DFT results

SrInGaO4 (space group Imma) by DFT (PBEsol) → volume 13.7 A^3/atom
NiCuTe (space group P4/nmm) by r2SCAN meta-GGA → volume 15.9 A^3/atom
Ga3As2N (space group Cmc21) by PET-MAD-S 1.6 (machine-learned potential) → volume 18.2 A^3/atom
ordered InSe0.5S0.5 (space group Imm2) by PET-OMAD-S+D3(BJ) (machine-learned potential) → volume 26.1 A^3/atom
HfSi2C3 (space group Imm2) by DFT (PBEsol) → volume 11.9 A^3/atom
Al3GaBP5 (space group Cm) by r2SCAN meta-GGA → volume 18.5 A^3/atom
Ag3AuHg4S4 (space group P-1) by r2SCAN meta-GGA → volume 24.3 A^3/atom
ZnGa2Te4 (space group I-42m) by r2SCAN meta-GGA → volume 30.6 A^3/atom
Nb2Ni (space group C2/m) by r2SCAN meta-GGA → volume 15.4 A^3/atom
BaMgSi (space group Pnma) by revM06 → volume 27.6 A^3/atom [lab value: BaMgSi (P4/nmm): volume = 27.88 Å³/atom (diffraction)]
U2Fe2Sn (space group P4/mbm) by MACE-MPA-0 (machine-learned potential) → volume 18.0 A^3/atom [lab value: volume = 18.34 Å³/atom (diffraction)]
K3Sb2 (space group C2/c) by r2SCAN meta-GGA → volume 39.3 A^3/atom
RuRhFe2P4 (space group Pm) by DFT (PBEsol) → volume 12.2 A^3/atom
NiPtBi3 (space group P21/m) by SG4 → volume 22.6 A^3/atom
HfPtSi2 (space group Pmn21) by DFT (PBEsol) → volume 15.2 A^3/atom
TiMoGe4 (space group Pmn21) by TPSS → volume 16.2 A^3/atom
La3YRu4Pb4Si4 (space group Cm) by r2SCAN meta-GGA → volume 22.1 A^3/atom
W3OsS4 (space group P-1) by r2SCAN meta-GGA → volume 16.1 A^3/atom
Nb2Sn3S10 (space group C2/m) by rVV10 → volume 23.2 A^3/atom
Hf3ZrV4C6N2 (space group Pm) by PET-OMAD-S (machine-learned potential) → volume 10.3 A^3/atom
BaCu2Te2 (space group Pnma) by DFT (PBEsol) → volume 24.8 A^3/atom
Fe3AlGe (space group R-3m) by DFT (PBEsol) → volume 12.8 A^3/atom
Mo2RuTe4 (space group P-1) by DFT (PBEsol) → volume 24.4 A^3/atom
In2W3O12 (space group Pbcn) by r2SCAN meta-GGA → volume 18.8 A^3/atom [lab value: volume = 18.38 Å³/atom (diffraction)]